Calculated properties

PET-OMat-S (machine-learned potential) predicts that Ga2AsPSe6Te2 [P1] has a V/N of 30.0 Å³ per atom.
r2SCAN gives Sr3Al2As3P [#5] a density ρ of 3.995 g/cm³, a nearest-neighbor distance averaged over all atoms of 2.646 Å, an a-axis length of 13.49 Å, a b lattice parameter of 10.40 Å, a cell length c of 6.787 Å and a conventional unit-cell parameter β of 90.95 °.
r2SCAN predicts that PtPdSi4 [P4/mmm] (at 15 GPa) has a V/N of 14.7 Å³ per atom.
r2SCAN predicts that the Co-Ni-Ag compound CoNi3Ag2 [#10] (remark: without LO-TO splitting) has a highest phonon wavenumber at q = 0 (without LO–TO splitting) of 278 1/cm.
PBEsol predicts that the W-Rh compound WRh3 [#194] has a V/N of 13.9 Å³ per atom. In the lab, it shows a volume of 14.00 Å³/atom (diffraction).
PBEsol gives ordered LiBeP0.5As0.5 [#187] (remark: without LO-TO splitting) a highest phonon wavenumber at q = 0 (without LO–TO splitting) of 661 1/cm.
PET-MAD-S 1.6 (machine-learned potential) predicts that ordered Sn0.75Ge0.25 [#115] has a V/N of 32.3 Å³ per atom.
PBEsol+SOC gives copper vanadium oxide (CuV2O6) [#2] a maximum site-projected spin moment of 0.562 μ_B and a magnitude of the largest atomic orbital magnetic moment of 0.060 μ_B. Experiment gives it an ordered moment of 0.72 μB (for Cu, assuming one of two possible magnetic structures, extrapolated to 0 K, by neutron diffraction, on a powder).
rev-vdW-DF2 gives the Au-Sn compound Au5Sn [#155] (at 10 GPa) an electronic DOS in a window of about ±0.2 eV centered on the Fermi energy of 0.264 states/eV per atom.
r2SCAN gives lithium zinc iodide (Li2ZnI4) [#65] (remark: doubtful: two programs disagree under PBEsol; without LO-TO splitting) a highest phonon wavenumber at q = 0 (without LO–TO splitting) of 277 1/cm.
r2SCAN gives MnFe2Co3 [P4/mmm] a V/N of 11.5 Å³ per atom.
rVV10 gives SbInSe2Te [#8] a K0 of 35 GPa.